Computed values

| formula | space group | case | method | remark | result | measured |
|---|---|---|---|---|---|---|
| HgSe | I-43m | - | r2SCAN+rVV10 | - | density of states within about 0.2 eV of the Fermi level 0.128 states/eV per atom | - |
| AlNi6Mn | #123 | - | DFT-r2SCAN | - | net magnetic moment 0.79 μB per atom | Mn0.5Al0.5Ni3 (alloy, Pm-3m): saturation moment per atom = 0.465 μB (Spontaneous magnetisation extrapolated to 0 K) |
| PdCsO6Br | #149 | biaxial ε_∥ = +0.75%, (11-20) plane | vdW-DF-cx | - | volume 16.5 Å³ per atom | - |
| CoReAs2 | P63/mmc | - | HSE12s | doubtful: it relaxed to a cell whose proportions differ from the given one's by over 8%; without LO-TO splitting | highest zone-center phonon frequency 288 cm⁻¹ | - |
| ZnAuLaCa | #216 | - | PET-OMAD-S (machine-learned potential) | - | formation energy -0.57 eV per atom | - |
| thorium diselenide | #129 | - | PBEsol+SOC | - | density of states within about 0.2 eV of the Fermi level 0.198 states/eV per atom | - |
| BiLuO4 | #14 | +1% [001] uniaxial strain, lateral dimensions fixed | DFT-HSE06 | - | mean distance to the nearest neighbour 2.086 Å; shortest distance from Bi to its first shell of neighbours 2.036 Å; longest distance from Bi to its first shell of neighbours 2.141 Å | - |
| SnC6Si | #38 | -1% uniaxial deformation along [010] | mBEEF | - | refractive index at 193 nm 1.017; extinction coefficient at 193 nm 0.969 | - |
| tantalum pentoxide | #12 | 3 GPa | DFT-HSE06 | - | theoretical band gap 3.54 eV | Ta2O5 (phase not stated) at ambient pressure: band gap = 4.2 eV (300 K) |
| C10H7F2N3O | #2 | 0.5 GPa | rVV10 | - | theoretical band gap 2.97 eV | - |
| RbKH2I4 | I4 | - | DFT-PBEsol | - | volume 35.1 Å³ per atom | - |
| Sc5PAs4 | #71 | - | DFT-r2SCAN | - | formation energy -1.63 eV per atom | - |
| CdSbO2F | #11 | - | DFT (LDA) | doubtful: it includes the strain energy of another functional's geometry | formation energy -1.72 eV per atom | - |
| Ni4Co | #166 | +2.4% [0001] uniaxial strain, lateral dimensions fixed | r2SCAN-L | - | theoretical band gap 0.00 eV | - |
| PbGaMg4 | #166 | - | DFT-PBEsol | - | volume 24.4 Å³ per atom | - |
| Hf4ZrIr5 | P4/mmm | on the lattice of Hf4ZrCo5 | DFT-r2SCAN | - | theoretical band gap 0.00 eV | - |